Calculated properties

At the DFT (PBEsol) level, ordered PtGe0.5Si0.5 [Fm-3m, no. 225] (using the Ru2GeSi cell parameters) shows a calculated energy band gap of 0.00 eV.
According to r²SCAN+rVV10, Fe2Ga2S5 [P-3m1, no. 164] (remark: not the ground state) has an E_form of -0.70 eV/atom.
At the PBE0+SOC level, ScSF [P4/nmm, no. 129] shows a calculated energy band gap of 2.31 eV.
According to hybrid DFT (HSE06), Sc2ZnGa [P4/mmm] (remark: doubtful: it includes the strain energy of another functional's geometry) has an E_form of -0.55 eV/atom.
At the DFT (r2SCAN) level, SbTaO4 [Pnc2, no. 30] shows a calculated energy band gap of 3.22 eV. When SbTaO4 (phase not stated) is measured, the band gap is 3.7 eV (powder).
According to EAM (force field), AgPd2Pt5 [Amm2, no. 38] has an aggregate shear-wave velocity V_S of 1.831 km s⁻¹ and a Debye temperature from elastic wave velocities of 249.5 K.
According to GFN1-xTB (tight binding), ordered Sn0.5Ge0.5 [R-3m, no. 166] has a mean atomic volume of 28.6 Å^3/atom.
At the DFT (r2SCAN) level, LuCoBN [P4/nmm, no. 129] (using the YCoBN cell parameters) shows a N(E) within ~0.2 eV of E_F of 0.224 states/eV per atom.
According to DFT (PBEsol), Na2Ta2SeS3 [P3m1] has a Debye temperature from elastic wave velocities of 351.2 K.
At the DFT (PBEsol) level, HfNbMo2 [P4/mmm, no. 123] shows a N(E) within ~0.2 eV of E_F of 1.083 states/eV per atom, a mean carrier speed at the Fermi energy of 4.823 10⁵ m/s, a polarization-averaged intraband plasma energy of 7.494 eV, a bare in-plane plasma frequency ω_p,ab of 7.533 eV, a c-axis Drude plasma frequency of 7.415 eV and a product of resistivity and electron mean free path, averaged over directions of 5.756 10⁻¹⁶ Ω m².
At the HISS level, Cu6MgAl [P-6m2, no. 187] (remark: doubtful) shows a N(E) within ~0.2 eV of E_F of 0.251 states/eV per atom.
At the DFT (PBEsol) level, HfSnGe2O8 [Cmmm, no. 65] shows a low-frequency dielectric constant of 16.4.
According to DFT (PBEsol), Co7Cu [Fm-3m, no. 225] has a mean atomic volume of 10.5 Å^3/atom.
According to DFT (PBEsol), ordered Mg0.5Zn0.5O [P-3m1, no. 164] (at 5 GPa) has a mean atomic volume of 9.3 Å^3/atom.
At the DFT (LDA) level, CaRhP [P63/mmc] shows a calculated energy band gap of 0.00 eV.
At the DFT (PBEsol) level, Al2GaAs3 [R3, no. 146] shows an aggregate shear-wave velocity V_S of 3.051 km s⁻¹ and a Debye temperature from elastic wave velocities of 356.5 K.
According to DFT (PBEsol), LiGaSSe [I2_12_12_1, no. 24] has an aggregate shear-wave velocity V_S of 2.308 km s⁻¹ and a Debye temperature from elastic wave velocities of 277.1 K.
At the GFN1-xTB (tight binding) level, beta-GaN shows a mean atomic volume of 12.9 Å^3/atom. Experimentally, GaN (P63mc) has a volume of 11.52 Å³/atom (diffraction).
At the DFT (r2SCAN) level, Rb2MgCdAs2 [P-4m2, no. 115] shows a calculated energy band gap of 0.91 eV.
According to r²SCAN+D4, As4SiS8 [F-43m, no. 216] (at 2 GPa) has a lowest ω_opt(Γ) (< 0 if imaginary) of 54.56 cm-1, an ε_∞ (isotropic average) of 10.46, an isotropically averaged refractive index n(λ → ∞) of 3.233 and a birefringence Δn (n_e − n_o) of 0.000.
At the DFT (r2SCAN) level, InGa2N3 [Imm2, no. 44] (-1% (100) biaxial strain) shows a calculated minimum direct band gap of 1.179 eV.
At the CHGNet 0.3.0 (machine-learned potential) level, Y2In2GaN5 [R-3m, no. 166] (-0.75% (10-10) biaxial strain) shows a lowest ω_opt(Γ) (< 0 if imaginary) of -135.4 cm-1.
At the hybrid DFT (HSE06) level, ZrIrGe [P-6m2, no. 187] shows a lowest ω_opt(Γ) (< 0 if imaginary) of 121.0 cm-1.
According to DFT (PBEsol), CaLa2SiO6 [R-3, no. 148] has a c13 of 101.9 GPa, a c33 of 264.0 GPa, a c44 of 49.87 GPa, a Poisson's ratio (Voigt–Reuss–Hill average) of 0.337, a polycrystalline P-wave velocity of 6.172 km s⁻¹ and an aggregate shear-wave velocity V_S of 3.058 km s⁻¹.